First-principles data

Task: estimate the Meep, on r2SCAN with the gap of HSE06 result for CaIr2O6 (space group P-31m).
Answer: wire-grid extinction ratio at 193 nm 14.2 dB and wire-grid transmittance at 193 nm 46 %

Task: estimate the r²SCAN result for cubic CaAuBi.
Answer: density 9.00 g/cm³, energy above competing phases -101 meV/atom, cohesive energy 3.40 eV/atom and states at Fermi level 0.09 per eV per atom

Q: What does r²SCAN give for Sc2InS (space group P6_3/mmc)?
A: The bulk modulus is 82 GPa.

Task: estimate the r2SCAN+D4 result for Ge2SiSb3 (space group C2/m).
Answer: volume 28 Å³/atom

Task: estimate the r²SCAN result for Na6WP4 (space group P63mc).
Answer: lattice thermal conductivity along a at 300 K by the Boltzmann equation in r2SCAN 1.79 W/(m K), lattice thermal conductivity along b at 300 K by the Boltzmann equation in r2SCAN 1.79 W/(m K), lattice thermal conductivity along c at 300 K by the Boltzmann equation in r2SCAN 2.22 W/(m K), free path beyond which half of the heat is carried at 300 K by the Boltzmann equation in r2SCAN 29.0 nm, mean lattice thermal conductivity with one isotope of each element at 300 K by the Boltzmann equation in r2SCAN 1.93 W/(m K) and share of the heat-carrying phonons' scattering that is by four-phonon collisions at 300 K by the Boltzmann equation in r2SCAN 6.4 %

Q: What does r2SCAN+U give for a (01-11) slab of Li2BaMnV2O8 (space group P-3)?
A: The surface energy is 0.7 J/m2.

Q: What does rev-vdW-DF2 give for 1T-ZrSe2 (space group P-3m1)?
A: The computed band gap is 0.2 eV.
In experiments on it, the band gap is 1.18 eV.

Q: What does DD-r2SCANH with spin-orbit coupling give for NbBO4 (space group I41/amd)?
A: The computed band gap is 4.8 eV.

Task: estimate the r2SCAN+U result for CsTiVF6 (space group Imma).
Answer: bulk modulus 47 GPa

Task: estimate the HSE06 with independent particles result for Sr2TmNbO6 (space group Imm2).
Answer: Abbe number on HSE06's bands 33.5, electronic permittivity by independent particles on HSE06's bands 3.83 and absorption coefficient at 193 nm on HSE06's bands 64.77 per μm

Q: What does r²SCAN give for CuGa3As2Te2 (space group C2)?
A: The bulk modulus is 61 GPa.

Task: estimate the r²SCAN result for Ce3Pt4 (space group R-3) (remark: the magnetic order is undecided).
Answer: net moment 0.4 μB/atom

Q: What does r2SCAN with the coupling to phonons give for Mg2Rh5SiB2 (space group P4/mbm)?
A: The Sommerfeld coefficient γ in r2SCAN, with any correction for spin-orbit coupling is 4.41 mJ/(mol K²).

Task: estimate the Boltzmann equation in r2SCAN+U result for MnVO4 (space group C2/c) (temperature: 300).
Answer: mean width of the phonons, as a share of their frequency, at 300 K by the Boltzmann equation in r2SCAN+U 1.81 % and share of the lattice thermal conductivity that is tunnelling between modes at 300 K by the Boltzmann equation in r2SCAN+U 4.46 %

Q: What does r²SCAN give for a (01-18) slab of CdInAsS (space group R3m)?
A: The surface energy is 0.5 J/m2.

Q: What does HSE06 with independent particles, at long wavelengths give for GaSiO3 (space group P-31m)?
A: The long-wave birefringence by independent particles on HSE06's bands is 0.040 and the long-wave refractive index by independent particles on HSE06's bands is 1.75.

Task: estimate the r²SCAN result for FePS (space group P21/c).
Answer: energy of formation -0.5 eV/atom

Task: estimate the r²SCAN result for the (010) surface of Li6Au (space group Cmcm).
Answer: surface energy 0.6 J/m2

Task: estimate the optB86b-vdW result for CdCN2 (space group R-3m).
Answer: density 4.78 g/cm³ and energy above competing phases 62 meV/atom

Task: estimate the r²SCAN result for a (01-12) slab of rhombohedral AgSbTe2.
Answer: surface energy 0.2 J/m2

Q: What does r²SCAN give for Sr2LaCu4O8 (space group Cmmm)?
A: The energy of formation is -1.9 eV/atom.

Q: What does r2SCAN+rVV10 give for a (010) slab of wurtzite-derived MgGeN2?
A: The surface energy is 2.1 J/m2.

Q: What does DD-RSH-CAM with spin-orbit coupling give for CuInSeS (space group I2_12_12_1)?
A: The computed excess of the least direct gap over the band gap by DD-RSH-CAM is 0.00 eV.

Task: estimate the r²SCAN result for Ta5Sb4 (space group I4/m).
Answer: bulk modulus 111 GPa

Q: What does r²SCAN give for Pr2C2H (space group P21/m) (spin-orbit: if heavy)?
A: The resistivity at 300 K of a square wire 8 nm wide in r2SCAN, with any correction for spin-orbit coupling is 28.7 μΩ cm.

Task: estimate the r²SCAN result for a (001) slab of Sr2PrSbO6 (space group P2_1/c).
Answer: surface energy 1.1 J/m2

Task: estimate the G0W0 with spin-orbit coupling result for Ga4GeSb2Se (space group I-42m).
Answer: computed band gap 0.4 eV

Task: estimate the derived from AMSET without the carriers' screening of phonons (r2SCAN's bands fitted to HSE06's, with spin-orbit coupling), and from the phonons' Boltzmann equation (r2SCAN+rVV10) result for AgGaSeS (space group Cc).
Answer: peak figure of merit with electrons at 600 K for the lattice scaled from 300 K 0.6

Q: What does HSE06 give for ordered In0.75Ga0.25Sb (space group P-43m)?
A: The computed band gap is 0.4 eV.

Task: estimate the HSE06+D3 result for Ag2BeGeTe4 (space group I-4).
Answer: net moment 0.0 μB/atom

Q: What does rev-vdW-DF2 give for SbCl5 (space group P63/mmc)?
A: The net moment is 0.0 μB/atom.

Task: estimate the r2SCAN with the gap of HSE06, with independent particles result for Ba2Ir3O8 (space group C2/m).
Answer: film's extinction coefficient k at 365 nm 0.13 and film's refractive index n at 365 nm 1.96